{"formula": "V2AuS4", "sg": "Imm2", "case": "(100) surface, 6.3 Å film", "xc": "WC", "WF [eV]": 4.86}
{"formula": "UFe2P2", "sg": "I4/mmm", "xc": "LDA", "magnetic moment per atom [Bohr magnetons per atom]": 0.00}
{"formula": "KCaBiI6(11-20) surface", "sg": "P312, No. 149", "case": "15.8 Å film", "xc": "r²SCAN", "ionization energy [eV]": 6.44}
{"formula": "Se5S3", "sg": "P1, No. 1", "xc": "PBEsol+D3", "remark": "doubtful: it includes the strain energy of another functional's geometry", "ΔE_mix vs. C2/c Se and C2/c S [meV atom⁻¹]": 34.77}
{"formula": "AlB2-type ZrB2", "case": "Co on the Zr site (CoZr), 1 in 8", "xc": "r²SCAN+rVV10", "energy of substitution [eV]": 4.66}
{"formula": "Sr3Au6Zn3Al2Ga", "sg": "F222, No. 22", "xc": "r²SCAN", "mean Al–neighbor distance (4 nearest neighbors) [angstrom]": 2.585}
{"formula": "AgGeSeS2", "sg": "C2/m, No. 12", "case": "freestanding sheet, 2 layers", "xc": "r²SCAN", "WF [eV]": 5.71}
{"formula": "ZrRhAg2", "sg": "I4/mmm", "case": "(100) surface, 7.6 Å film", "xc": "SG4", "WF [eV]": 4.14}
{"formula": "Pb5SSe2Te2", "sg": "Imm2, No. 44", "xc": "r²SCAN", "harmonic average of the effective mass of holes over crystal directions [m_e]": 0.131}
{"formula": "Ti3Mo3Ge2Si(10-10) surface", "sg": "P-62m, No. 189", "case": "12.0 Å film", "xc": "PBEsol", "surface energy σ [J/m2]": 2.29}
{"formula": "ZnInGa", "sg": "C2/m, No. 12", "xc": "PBEsol", "a-axis lattice constant [angstrom]": 9.762, "b [angstrom]": 3.985, "unit cell dimension c [angstrom]": 7.236, "calculated density [g/cm^3]": 7.164, "average nearest-neighbour interatomic distance [angstrom]": 2.650, "β (conventional cell) [°]": 124.6}
{"formula": "NbAu2", "sg": "P6/mmm, No. 191", "case": "Zr on the Nb site (ZrNb), 1 in 9", "xc": "r²SCAN-L", "D(E) averaged from about 0.4 eV below to about 0.4 eV above E_F [states/eV per atom]": 0.366}
{"formula": "CaTeO4", "sg": "Pbcn, No. 60", "case": "S on the O site (SO) (next to 2 Te), 1 in 32", "xc": "DD-r²SCANH", "theoretical maximum bandgap in the neighbourhood of the Fermi energy [eV]": 5.430, "theoretical electronic gap between occupied and empty levels [eV]": 5.430}
{"formula": "La2Pd4InGe3", "sg": "P-4m2, No. 115", "case": "neutral Pd-site vacancy (VPd) (site 2 of 3), 30-atom cell", "xc": "r²SCAN", "avg. 1NN radial relaxation around the defect (+ outward, − inward) [angstrom]": -0.035, "greatest distance moved by any host atom [angstrom]": 0.131}
{"formula": "Ti2WCo3Ge3(010) surface", "sg": "Amm2, No. 38", "case": "5.2 Å film", "xc": "r²SCAN", "theoretical E_gap [eV]": 0.00}
{"formula": "LaYSc6", "sg": "P-6m2, No. 187", "case": "neutral Sc-site vacancy (VSc) (site 2 of 2), 24-atom cell, from the pure elements", "xc": "r²SCAN", "ΔE_f [eV]": 1.50}
{"formula": "Hg4BiS2Cl5", "sg": "P2_1, No. 4", "case": "Cd on the Hg site (CdHg) (site 2 of 4), 1 in 8", "xc": "PET-OMat-S (machine-learned potential)", "energy of substitution [eV]": -0.95}
{"formula": "Mg5In", "sg": "C2/m", "case": "Ca substituting for Mg (site 3 of 3), 1 in 45", "xc": "r²SCAN", "energy of substitution [eV]": -0.06}
{"formula": "BiNbO4", "sg": "P-1, No. 2", "case": "Ir on the Nb site (IrNb) (site 1 of 2), 1 in 4", "xc": "r²SCAN", "remark": "doubtful", "theoretical maximum bandgap in the neighbourhood of the Fermi energy [eV]": 1.210, "expt.": "undoped BiNbO4 (P-1): band gap 3.36 eV (powder, diffuse reflectance)"}
{"formula": "Bi4Se3S5", "sg": "Cm", "xc": "rMS-RPBEl", "remark": "doubtful: it includes the strain energy of another functional's geometry", "formation energy from the elements [eV/atom]": -0.14}
{"formula": "Sc5Co2Au", "sg": "Fmmm, No. 69", "xc": "PBEsol", "D(E) averaged from about 0.4 eV below to about 0.4 eV above E_F [states/eV per atom]": 1.029}
{"formula": "BaZnO2(100) surface", "sg": "Pnma, No. 62", "case": "6.0 Å film", "xc": "HISS+SOC", "theoretical lowest direct band-gap energy E_dir [eV]": 3.418}
{"formula": "BaCuSn", "sg": "P-6m2, No. 187", "case": "Ag on the Cu site (AgCu), 1 in 8", "xc": "PBEsol", "a-axis lattice constant [angstrom]": 4.479, "unit cell dimension c [angstrom]": 5.055, "average nearest-neighbor distance at the 3-coordinate dopant site [angstrom]": 2.726, "per-atom volume change ΔV/V_0 [%]": 1.202}
{"formula": "PtPd3Ni4Si8", "sg": "Pm, No. 6", "case": "neutral Si-site vacancy (VSi) (site 5 of 6), 32-atom cell", "xc": "OFR2", "D(E) averaged from about 0.4 eV below to about 0.4 eV above E_F [states/eV per atom]": 0.266}
{"formula": "NbAu3", "sg": "P4/mmm, No. 123", "case": "Zn on the Au site (ZnAu) (next to 8 Au and 4 Nb), 1 in 24", "xc": "r²SCAN", "a-axis lattice constant [angstrom]": 2.904, "unit cell dimension c [angstrom]": 8.250, "average nearest-neighbor distance at the 12-coordinate dopant site [angstrom]": 2.878, "per-atom volume change ΔV/V_0 [%]": -0.525}
{"formula": "lapieite (CuNiSbS3)", "case": "(001) facet, 12.1 Å film", "xc": "HISS", "ionization energy [eV]": 6.11}
{"formula": "cubic La2O3", "case": "Cd on the La site (CdLa) (site 1 of 2), 1 in 16", "xc": "HSE06", "theoretical maximum bandgap in the neighbourhood of the Fermi energy [eV]": 4.112, "theoretical electronic gap between occupied and empty levels [eV]": 0.000, "net spin magnetic moment per cell [Bohr magnetons]": 1, "maximum site-projected spin moment [Bohr magnetons]": 0.156, "expt.": "La2O3 (C-form, Ia-3): optical gap 5.6 eV (film, onset of strong absorption, UV absorption edge)"}
{"formula": "NbRh2Al3", "sg": "P4/mmm", "case": "Sn substituting for Al (8-fold site), 1 in 12", "xc": "r²SCAN+SOC", "D(E) averaged from about 0.4 eV below to about 0.4 eV above E_F [states/eV per atom]": 0.426}
{"formula": "HfZrCoNi(110) surface", "sg": "Amm2, No. 38", "case": "7.6 Å film", "xc": "PBEsol", "WF [eV]": 4.08}
{"formula": "K4PdP2S8", "sg": "P-1, No. 2", "case": "Te on the S site (TeS) (site 4 of 4), 1 in 16", "xc": "LDA", "remark": "doubtful: it includes the strain energy of another functional's geometry", "energy of substitution [eV]": 1.04}
{"formula": "Au3Sb2", "sg": "Pbam", "case": "(010) surface, 16.8 Å film", "xc": "r²SCAN+SOC", "remark": "doubtful: it includes the strain energy of another functional's geometry", "surface energy σ [J/m2]": 0.48}
{"formula": "BiF3(100) surface", "sg": "Cmcm, No. 63", "case": "9.5 Å film", "xc": "HISS+SOC", "ionization energy [eV]": 8.58}